DFT results

PBEsol gives SnPt2Si (P2_1/m) (on the lattice of Pt2GaSi) an average DOS within approximately ±0.2 eV of the Fermi level of 0.286 states/eV per atom.

r2SCAN predicts that ZnMgC (F-43m) has an average volume per atom of 12.1 Å³/atom.

r2SCAN+D3(BJ)-ATM+SOC gives ZrTeFI (R3m) (R3m order with 55% unlike pairs) (remark: doubtful: it includes the strain energy of another functional's geometry) a total energy with respect to the R3m configuration with 40% unlike-atom pairs of 11.22 meV atom⁻¹.

r2SCAN gives MoV3C4 (P4/mmm) a length of lattice vector a of 2.980 Å, a cell parameter along the c axis of 8.393 Å, a volumetric mass density of 6.613 g/cc and a mean nearest-neighbour distance of 2.057 Å.

PET-OMAD-S (machine-learned potential) predicts that MoPt3Cu2 (P4/mmm) (+0.5% biaxial strain in the (001) plane) has a strain energy per atom of 0.484 meV atom⁻¹ and a mean in-plane stress σ∥ (positive = tensile) of 1.102 GPa.

r2SCAN+D3(BJ) predicts that CTe2 (P42/mnm) (remark: without LO-TO splitting) has an ω_max(Γ) of 1123 1/cm.

MS-B86bl predicts that SnCo2Hf (Pm-3m) (remark: doubtful) has a magnetic moment of 0.50 μB/atom. When SnCo2Hf (Fm-3m) is measured, the saturation moment per atom is 0.5025 μB (polycrystal, SQUID magnetometry).

PBEsol gives CuHgBeS3 (Imm2) an average DOS within approximately ±0.2 eV of the Fermi level of 0.369 states/eV per atom.

LDA (VWN) gives Ga4CoSc5 (P4/mmm) (-3% biaxial strain in the (001) plane, other dimensions held) a magnetic moment of 0.05 μB/atom.

PBEsol predicts that Ni2CoFe (I4/mmm) has a softest optical mode frequency at q = 0 (negative if unstable) of 204.0 1/cm.

RPA@r2SCAN predicts that GaVO4 (C2/m) has an E_f of -2.20 eV/atom.

HISS gives TiAg2N2 (P-3m1) an average volume per atom of 12.4 Å³/atom.

rev-vdW-DF2 gives LaFCl2 (P6_3/mmc) (-0.8% biaxial strain in the (0001) plane) a calculated band-gap energy of 4.40 eV.

PET-MAD-S 1.6 (machine-learned potential) gives Zn3HgCsAs3 (Pmm2) an E_f of -0.28 eV/atom.

PET-OMat-S (machine-learned potential) predicts that Rh2MgCaSi2 (P-3m1) has a compression modulus of 85 GPa.

HSE06 predicts that RbNa5As2 (Immm) has a calculated lowest direct bandgap of 0.381 eV.